Simulation summary

crystal, space group, system, observed, method, cell volume per atom [A^3/atom]
orthorhombic Cd₂HfN₄Zr, Imma, "Imma ordering, 62% unlike pairs", -, r2SCAN, 12.6
tetragonal Ba₂CdF₆, I4/mmm, -, -, HSE06, 17.1
Ti8Ge, I4/mmm, +2% uniaxial strain along [110], -, GFN1-xTB (tight binding), 17.3
stannite-type Cu₂GeSe₄Zn, -, under uniaxial strain of +1% in the [110] direction, unstrained Cu2GeSe4Zn (I-42m): volume 21.73 Å³/atom (diffraction), GAM, 24.1
Ag5Au3, P2/m, -, -, r2SCAN, 17.4
tetragonal Ca₂Ge₃MgPt₄, P-4m2, under biaxial strain of -3% in the (110) plane, -, r2SCAN, 18.9
orthorhombic In₃Rh₄Sc, Pmmm, -, -, r2SCAN, 16.5
trigonal GeSi₅Sn₆, P3m1, under biaxial strain of +1.5% in the (11-20) plane, -, GFN1-xTB (tight binding), 28.0
trigonal AuBi₂Pt, P-3m1, -, -, MS2, 23.7
HfZrTi2S4Se4, C2/m, at 4 GPa, -, r²SCAN+D3(BJ), 20.4
tetragonal AlAsHf₂Ni₂, I-42d, under uniaxial strain of +2% in the [001] direction, -, MACE-MPA-0 (machine-learned potential), 17.1
monoclinic I₆Pb₅Se₂, C2/m, -, -, rev-vdW-DF2, 37.0
Hg2MgSTe2, I-4m2, -1% biaxial strain in the (110) plane, -, HSE06, 31.3
orthorhombic InSb, Cmcm, pressure: 1 GPa, InSb (F-43m) at ambient pressure: volume 33.85 Å³/atom (diffraction), PET-OMAD-S (machine-learned potential), 26.5
ThCr2Si2-type As₂BaPd₂, I4/mmm, -, -, PBEsol, 20.6
monoclinic AgCuGeS₃, Cm, under biaxial strain of -0.75% in the (001) plane, -, PBEsol, 19.6
rhombohedral CoMgNi₃O₈, R-3m, under biaxial strain of +1.5% in the (11-20) plane, -, PBEsol, 10.2
cubic O₃SrTi, Pm-3m, -, volume 11.91 Å³/atom (diffraction), HSE06, 11.8
hexagonal AgCuNa₂Te₂, P-6m2, -, -, PBEsol, 24.7
monoclinic C₈H₈N₄O₂, P2₁/c, pressure: 1.5 GPa, "C8H8N4O2 (P21/c) at ambient pressure: volume 8.95 Å³/atom (100 K, diffraction)", HSE06+D3, 8.2
orthorhombic MnPd₅, Amm2, -, -, PBEsol, 14.4
orthorhombic CoFe, Cmme, -, CoFe (Pm-3m): volume 11.66 Å³/atom (diffraction), PBEsol, 10.8
monoclinic ReS₄Sn, C2/m, pressure: 4 GPa, -, r²SCAN+rVV10, 18.9
stibnite S₃Sb₂, Pnma, under uniaxial strain of -1.5% in the [001] direction, unstrained S3Sb2 (Pnma): volume 24.36 Å³/atom (diffraction), rev-vdW-DF2, 24.1